Computed values

We ran MS0 on NbMoCdC [P-3m1] and found that its formation energy from the elements is -0.11 eV atom⁻¹. When Y2ZnIn [Amm2] is calculated with PET-MAD-S 1.6 (machine-learned potential), the formation energy from the elements is -0.50 eV atom⁻¹. We ran GGA-PBEsol on MnCu5As [P4/mmm] and found that its formation energy from the elements is 0.16 eV atom⁻¹. Experimentally, ZrMn2 (P63/mmc) has a formation enthalpy of -66.6 kJ/mol (high-temperature drop calorimetry). When ZrMn2 [Fd-3m] is calculated with MS2, the formation energy from the elements is -0.15 eV atom⁻¹. We ran r2SCAN+D3(BJ) on Hf2V2SSe7 [P3m1] and found that its formation energy from the elements is -1.06 eV atom⁻¹. When BaMoO4 (I41/a) is measured, the formation enthalpy is -1548 kJ/mol (scheelite, tetragonal, powder, 298.15 K, solution calorimetry). When scheelite-type barium molybdate [I41/a] is calculated with r²SCAN, the formation energy from the elements is -2.80 eV atom⁻¹. When NaIn2Br3 [Immm] is calculated with LDA, the formation energy from the elements is -1.18 eV atom⁻¹. When YNiAl4Sn2 [R-3m] is calculated with mBEEF (remark: doubtful: it includes the strain energy of another functional's geometry), the formation energy from the elements is -0.39 eV atom⁻¹. When Fe3Co4 [I4/mmm] is calculated with GGA-PBEsol, the formation energy from the elements is -0.01 eV atom⁻¹. When Ir2Co5 [R-3m] is calculated with r²SCAN (remark: doubtful: it includes the strain energy of another functional's geometry), the formation energy from the elements is 0.06 eV atom⁻¹. We ran HSE on Ta3Pt5 [Cmmm] (remark: doubtful: it includes the strain energy of another functional's geometry) and found that its formation energy from the elements is -0.71 eV atom⁻¹. We ran mBEEF on Na2US3 [C2/m] (remark: doubtful: the cell isn't fully relaxed) and found that its formation energy from the elements is -1.46 eV atom⁻¹.